Computed values

Calculations on PbFeCr₄O₈ (I4̄m2) with r²SCAN yield a largest spin moment on one atom of 3.620 μB.
Calculations on Gd₂Eu₃Al₅ (Pmmn) with PBE+U yield a largest spin moment on one atom of 7.070 μB.
Calculations on MnSe (manganese monoselenide) (R3̄m) with WC yield a largest spin moment on one atom of 4.107 μB.
Calculations on Fe₂SO₄ (P2₁/c) with r²SCAN yield a largest spin moment on one atom of 3.630 μB.
Calculations on BaSrIrO₄ (I4mm) with LAK (remark: doubtful) yield a largest spin moment on one atom of 0.642 μB.
With PBE, we obtain for 1T-Li₂MnO₂ a largest spin moment on one atom of 4.409 μB.
With PBEsol, we obtain for KMgNiO₆I (P312) (biaxially strained by +2.4% in the (0001) plane) a largest spin moment on one atom of 1.521 μB, an energy relative to the unstrained cell of 12.36 meV/atom and a mean in-plane stress, positive in tension of 5.542 GPa.
With r²SCAN, we obtain for Rb₃FeTi₇O₁₇ (Cm) a largest spin moment on one atom of 4.120 μB.
Calculations on NdNiPdAl₃ (P6₃/mmc) (biaxially strained by -0.5% in the (0001) plane) with PBEsol yield a largest spin moment on one atom of 2.985 μB and a mean in-plane stress, positive in tension of -0.765 GPa.
With PBE, we obtain for a 2D form of CrPSe₄ a largest spin moment on one atom of 2.668 μB.
With PBE, we obtain for a 2D form of NiCl₂ (nickel dichloride) (in-plane εxx = εyy = +1.2%) a largest spin moment on one atom of 1.464 μB, an energy relative to the unstrained cell of 2.026 meV/atom and a mean in-plane stress, positive in tension of 0.760 N/m.
Calculations on NaFeO₂ (sodium ferrite) (C2/m) (biaxially strained by -0.75% in the (001) plane) with LAK yield a largest spin moment on one atom of 4.124 μB. Experimentally, unstrained NaFeO2 (β, Pna21) has an ordered moment of 4.2 μB (for Fe, 290 K).
Calculations on TlFeTiO₄ (Pnma) with PBE+U yield a largest spin moment on one atom of 4.280 μB.
Calculations on CuAlCr4S8 (F-43m) with PBEsol yield a largest spin moment on one atom of 2.723 μB. Experiment gives CuAlCr4S8 (F-43m) an ordered moment of 2.2 μB (for Cr, 2 K, powder neutron diffraction).
Calculations on BaNi₂Sn₂ (P2₁/m) with PBE yield a largest spin moment on one atom of 0.000 μB.
With LAK, we obtain for Li₂MnN₂ (P3̄m1) (uniaxial [11̄00] strain of +1.5%) a largest spin moment on one atom of 3.121 μB, an energy relative to the unstrained cell of 1.661 meV/atom and a uniaxial stress, positive in tension of 4.475 GPa.
With r²SCAN, we obtain for SrV₂Nb₂O₉ (Aea2) a largest spin moment on one atom of 1.790 μB.
With PBE, we obtain for HfVTi₂O₈ (Cmm2) a largest spin moment on one atom of 0.814 μB.
With PBE+U, we obtain for Fe₇CoCr₄O₁₆ (P4̄m2) a largest spin moment on one atom of 4.290 μB.
Calculations on Ag₂MnSnS₄ (I4̄2m) (biaxially strained by +2% in the (001) plane) with PBEsol yield a largest spin moment on one atom of 4.108 μB, an energy relative to the unstrained cell of 2.629 meV/atom and a mean in-plane stress, positive in tension of 0.966 GPa.
Calculations on FeReVO₆ (P4₂nm) with r²SCAN yield a largest spin moment on one atom of 3.860 μB.
With PBE+U, we obtain for BaNiV₂O₇ (Pmmn) a largest spin moment on one atom of 1.790 μB.
With PBE+U, we obtain for Co₃InGaO₆ (Cm) a largest spin moment on one atom of 2.670 μB.
Calculations on V₃Rh₂PtGa₃ (P6̄2m) with PBE yield a largest spin moment on one atom of 0.000 μB.